With DFT (LDA), we obtain for a (11-20)-oriented NbTaC2 surface [P-6m2, No. 187] (t_film = 7.3 Å) a work function of 4.38 eV.

With DFT-PBEsol, we obtain for a (11-20)-oriented WSiC2 surface [P3m1, No. 156] (t_film = 9.3 Å) a work function of 4.63 eV.

Calculations on a (100)-oriented MoP2 surface [C2/m, No. 12] (t_film = 14.7 Å) with DFT (LDA) yield a work function of 4.83 eV.

With DFT-r2SCAN, we obtain for a (10-10)-oriented PdMnGe surface [P-62m, No. 189] (t_film = 16.3 Å) a work function of 4.48 eV.

With DFT-PBEsol, we obtain for the (110) surface of Heusler Ni2MnSn [Fm-3m] (6.3 Å film) a work function of 4.60 eV.

Calculations on a (10-10)-oriented AuMg5 surface [R32, No. 155] (t_film = 9.3 Å) with DFT-PBE yield a work function of 3.54 eV.

With DFT (LDA), we obtain for the (100) surface of Sc3RuC4 [Immm] (4.9 Å film) a work function of 3.29 eV.

With DFT-PBE, we obtain for a (110)-oriented AlGaTi2 surface [Pmmm, No. 47] (t_film = 9.3 Å) a work function of 4.29 eV.

Calculations on a (010)-oriented MoW3 surface [Immm, No. 71] (t_film = 9.0 Å) with DFT-PBE yield a work function of 4.74 eV.

Calculations on a (100)-oriented CoVSi surface [Pnma, No. 62] (t_film = 6.0 Å) with DFT-PBE yield a work function of 4.80 eV.

With DFT (LDA), we obtain for a (100)-oriented collapsed tetragonal Fe2CaAs2 surface (t_film = 7.9 Å) (remark: doubtful) a work function of 4.15 eV. Experiment gives Fe2CaAs2 (122-type iron arsenide, I4/mmm) a work function of 2.7 eV ((001) face, photoemission spectroscopy).

With WC, we obtain for a (110)-oriented rock-salt LuS surface [Fm-3m, No. 225] (t_film = 11.3 Å) a work function of 2.60 eV.

With DFT-PBEsol, we obtain for a (110)-oriented TiZrN2 surface [P4/mmm, No. 123] (t_film = 6.6 Å) a work function of 2.51 eV.

Calculations on a (100)-oriented TaSiAs surface [P4/nmm, No. 129] (t_film = 3.5 Å) with DFT (LDA) yield a work function of 5.03 eV.

Calculations on a (11-20)-oriented Ga2CO surface [R3m, No. 160] (t_film = 4.9 Å) with DFT-PBEsol (remark: doubtful) yield a work function of 4.98 eV.

With DFT (LDA), we obtain for a (111)-oriented CoSr2H6 surface [Fm-3m, No. 225] (t_film = 12.9 Å) a work function of 1.12 eV.